Compound	Symmetry	System	Method	Remark	Result	lab value
monoclinic AlAsGa3P3	Cm, monoclinic	-	DFT (r2SCAN)	-	formation enthalpy -0.56 eV per atom	-
AlMoN2	P-3m1	at 6 GPa	DFT (PBEsol)	-	volume 8.9 Å³ per atom	-
hexagonal diamond Sn	-	-	DFT (PBEsol)	-	elastic tensor component C44 18.89 GPa	-
monoclinic HfO4W	P21/c, monoclinic	-1% strain applied along the [010] axis	DFT (LDA)	-	volume 11.6 Å³ per atom	-
SnZrF6	-	sheet, +1% biaxial strain in its plane	DFT (PBEsol)	-	calculated bandgap 4.97 eV	-
cubic LaO6RuSnTi	F-43m, cubic	-	DFT (r2SCAN)	-	density of states within about 0.2 eV of the Fermi energy 0.280 states/eV per atom; near-EF spin polarization -99.58 %; maximum spin magnetic moment on a single atom 0.801 μB	-
monoclinic Ga4SSe2Te	Cm, monoclinic	(001) in-plane biaxial strain of +2.4%	rev-vdW-DF2	-	volume 24.9 Å³ per atom	-
orthorhombic O6Pb2TiZr	Pmm2, orthorhombic	(001) in-plane biaxial strain of +3%	DFT (r2SCAN)	doubtful: the cells may differ in a second way, such as a distortion that only some of them made, so their differences needn't come from the stated change	orientationally averaged effective hole mass (harmonic average) 0.594 m_e	-
rhombohedral N2NaTa	R-3m, rhombohedral	(0001) in-plane biaxial strain of +4.5%	DFT (PBEsol)	-	unit-cell parameter a 3.251 Å; lattice parameter c 16.63 Å; mass density 7.592 g cm⁻³; mean nearest-neighbor separation 2.247 Å; minimum distance from Ta to its nearest neighbors 2.145 Å; maximum distance from Ta to its first-shell neighbors 2.145 Å	unstrained N2NaTa (R-3m): a = 3.13, c = 17.013 Å (293 K, powder X-ray diffraction)
tetragonal Pt2Si	I4/mmm, tetragonal	+1.5% strain applied along the [001] axis	DFT (LDA)	-	volume 15.1 Å³ per atom	unstrained Pt2Si (I4/mmm): volume 15.49 Å³/atom (diffraction)
tetragonal Ag2AlLi	P4/mmm, tetragonal	(001) in-plane biaxial strain of +1%	MACE-MPA-0 (machine-learned potential)	without LO-TO splitting	highest Γ-point phonon frequency 328 cm⁻¹	-
cubic F6GeKNa	F-43m, cubic	-	SCAN	-	frequency of the lowest Γ-point optical mode (negative values denote imaginary frequencies) 52.59 cm⁻¹	-
rhombohedral CdSSeSn	R3m, rhombohedral	-	DFT (r2SCAN)	-	volume 23.9 Å³ per atom	-
monoclinic AlN4Sc2Y	C2/m, monoclinic	-	revPBE	-	orientationally averaged effective hole mass (harmonic average) 0.406 m_e	-
trigonal MoTe4W	P-3m1, trigonal	+2% strain applied along the [0001] axis	rev-vdW-DF2	-	volume 25.9 Å³ per atom	-
trigonal MoN3Zr2	P-3m1, trigonal	-	PET-OMat-S (machine-learned potential)	-	volume 11.4 Å³ per atom	-
LaPdAl3	I4mm	-	PET-MAD-S 1.6 (machine-learned potential)	-	formation enthalpy -0.76 eV per atom	-
Nb	-	-	DFT (PBEsol)	-	volume 17.5 Å³ per atom	volume 18.07 Å³/atom (diffraction)
SnSi2Ge3	P3m1	at 2 GPa	DFT (PBEsol)	-	density of states within about 0.2 eV of the Fermi energy 0.071 states/eV per atom	-
orthorhombic FeHS2	Pnnm, orthorhombic	-	TPSS	-	calculated bandgap 0.00 eV	-
Ba4SrZr5O15	Cmmm	-	MACE-MPA-0 (machine-learned potential)	-	frequency of the lowest Γ-point optical mode (negative values denote imaginary frequencies) -71.07 cm⁻¹	-
monoclinic O8Ti3Zr	Cm, monoclinic	-	rigid-ion Morse (force field)	-	volume 12.9 Å³ per atom	-
monoclinic GeNi3PdSi3	Pm, monoclinic	(100) in-plane biaxial strain of -0.75%	DFT (PBE)	-	density of states within about 0.2 eV of the Fermi energy 0.294 states/eV per atom; energy difference ΔE with respect to the unstrained lattice 1.112 meV per atom; mean in-plane normal stress in the tension-positive convention -1.674 GPa	-
tetragonal CdS2Sn	P4/mmm, tetragonal	-	DFT (PBEsol)	-	density of states within about 0.2 eV of the Fermi energy 0.188 states/eV per atom	-